1. tetragonal Pb₂HfTiO₆ (P4/mmm), at 9 GPa: hybrid DFT (HSE06) computed band gap 2.80 eV
2. monoclinic ZrSn₃S₈ (C2/m), -0.5% uniaxial strain along [010]: PBE+D3(BJ) (remark: doubtful: the k-points may have missed a band edge, or a crossing of bands) computed band gap 0.18 eV
3. cubic K₂TaNbO₆ (Fm3̄m): GW (G₀W₀@PBE) computed band gap 2.93 eV; vs experimental value: KTa0.5Nb0.5O3 (alloy): band gap 3.6 eV
4. pyrophanite (MnTiO₃): DFT-PBE computed band gap 1.35 eV
5. ZrSSe, nanosheet: hybrid DFT (HSE06) computed band gap 1.55 eV
6. rhombohedral ZnSiN₂ (R3m), -1% biaxial strain in the (0001) plane: HSE06@PBE computed band gap 2.13 eV
7. A15 Nb₃Ge: DFT (LDA) computed band gap 0.00 eV; vs experimental value: band gap 0 eV (a metal, no gap)
8. δ-MoN (P6₃mc), -3% biaxial strain in the (0001) plane: DFT-PBE computed band gap 0.00 eV; vs experimental value: unstrained MoN (P63mc): band gap 0 eV (a metal, no gap)
9. tetragonal GeS₂ (I4̄2d): HSEsol computed band gap 3.44 eV; vs experimental value: GeS2 (phase not stated): band gap 3.4 eV
10. Hf2ZrSiO8 (Cm): HSE06@PBE computed band gap 5.53 eV
11. InF3 (Pm-3m): PBE0 computed band gap 6.63 eV; vs experimental value: InF3 (R-3c): band gap 8.2 eV
12. hexagonal Al₄PNS₃ (P6̄m2): hybrid DFT (HSE06) computed band gap 0.00 eV
13. rhombohedral K₂ZnC₂O₆ (R3̄m): hybrid DFT (HSE06) computed band gap 4.90 eV
14. Zr₂CSn MAX phase (P6₃/mmc), +0.8% uniaxial strain along [11-20]: rev-vdW-DF2 computed band gap 0.00 eV
15. orthorhombic Li₂Ga (Cmcm), +1% biaxial strain in the (010) plane: DFT (r2SCAN) computed band gap 0.00 eV
16. orthorhombic TaSbO₅ (Cmcm): PBE0@PBE computed band gap 4.58 eV